Simulation summary

Q: What does LAK give for MgCr2S4 in Fd-3m?
A: The largest atomic spin magnetic moment is 3.056 μ_B.

Q: What does GGA-PBEsol give for ordered In0.4Al0.6P0.4As0.6 in R3m, no. 160 (-1.5% biaxial strain parallel to (11-20), zero out-of-plane strain)?
A: The orientationally averaged effective hole mass (harmonic average) is 0.237 m₀, the ΔE vs. the undeformed cell is 5.832 meV per atom and the mean in-plane stress σ_∥ (positive = tensile) is -2.661 GPa.

Task: estimate the GGA-PBEsol result for Pb2CaFeO4 in Pmmm, no. 47.
Answer: atomic volume 15.3 Å³/atom

Task: estimate the GGA-PBE result for Te2Ta2Se9 in Fdd2.
Answer: orientationally averaged effective hole mass (harmonic average) 0.799 m₀

Task: estimate the LAK result for a sheet of GeInSbTe4 (remark: doubtful).
Answer: valence band maximum below the vacuum level 5.40 eV

Task: estimate the PET-OMAD-S (machine-learned potential) result for Y3Ag2HgMg3 in Amm2, no. 38.
Answer: bulk modulus K 54 GPa

Q: What does r²SCAN+rVV10 give for IrAl3 in Pm-3m, no. 221?
A: The shear sound speed (polycrystalline) is 3.079 km/s and the Θ_D (elastic) is 424.0 K.

Q: What does MACE-MPA-0 (machine-learned potential) give for Fe3IrPt3Ni5 in Pmmm, no. 47?
A: The formation energy is -0.09 eV atom⁻¹.

Task: estimate the HSEsol result for cubic Rb3Bi in Fm-3m, no. 225 ([111] axis strained uniaxially by +1.5%).
Answer: calculated minimum direct band gap 0.557 eV

Task: estimate the MACE-MPA-0+D3(BJ) (machine-learned potential) result for Mg2BrCl3 in P-1.
Answer: formation energy -2.02 eV atom⁻¹

Task: estimate the PBE+D3(BJ) result for CdZnSe2 in R3m (+2% biaxial strain in the (0001) plane).
Answer: calculated minimum direct band gap 0.730 eV
In the lab, unstrained CdZnSe2 (alloy, F-43m) shows a band gap of 2.1 eV (experimental value quoted from Adachi's 2009 compilation).

Task: estimate the MS2 result for B2NP in P-6m2, no. 187 (remark: doubtful: so small a gap may close between the k-points).
Answer: calculated VBM–CBM gap 0.08 eV